We ran PBEsol+U on hexagonal Co₂CO [P-6m2] (fixed Cr₂CO cell) and found that its net magnetic moment μ is 0.9 Bohr magnetons per atom.
We ran DFT-r2SCAN on monoclinic Pb₂MnNbO₆ [P2₁/m] and found that its net magnetic moment μ is 0.4 Bohr magnetons per atom.
We ran DFT-r2SCAN on tetragonal MnPdPt₃Ni₃ [P4mm] and found that its net magnetic moment μ is 0.9 Bohr magnetons per atom.
We ran PBE+U on orthorhombic Ba₃Sr₂Cr₅O₁₅ [Cmmm] and found that its net magnetic moment μ is 0.4 Bohr magnetons per atom.
When Fe3PdNi2 [C2/m] (+2% biaxial strain in the (001) plane, other dimensions held) is calculated with WC, the net magnetic moment μ is 1.7 Bohr magnetons per atom.
When hexagonal Mn₆GaSn [P-6m2] (uniaxial strain ε = -1.6% along [0001]) is calculated with DFT-PBEsol, the net magnetic moment μ is 1.0 Bohr magnetons per atom.
We ran DFT-PBE on cubic NiCu [Pm-3m] and found that its net magnetic moment μ is 0.0 Bohr magnetons per atom.
We ran DFT-PBEsol on Nd2BiO2 [I4/mmm] (+2% biaxial strain in the (001) plane, other dimensions held) and found that its net magnetic moment μ is 1.2 Bohr magnetons per atom.
We ran HSE06@PBE on rhombohedral ReAg₂Cl₆ [R-3] (remark: not the ground state) and found that its net magnetic moment μ is 0.3 Bohr magnetons per atom.
When hexagonal GaCrP [P-62m] (uniaxial strain ε = +0.8% along [1-100]) is calculated with RPBE, the net magnetic moment μ is 0.2 Bohr magnetons per atom.
When a 2D form of Cr₂PbGeI₂ is calculated with DFT-PBEsol, the net magnetic moment μ is 1.4 Bohr magnetons per atom.
We ran PBE+U on cubic GdRh₃B [Pm-3m] and found that its net magnetic moment μ is 1.4 Bohr magnetons per atom. When GdRh3B (Pm-3m) is measured, the saturation moment per atom is 1.384 μB (cubic perovskite, powder, in a saturating field, SQUID magnetometry).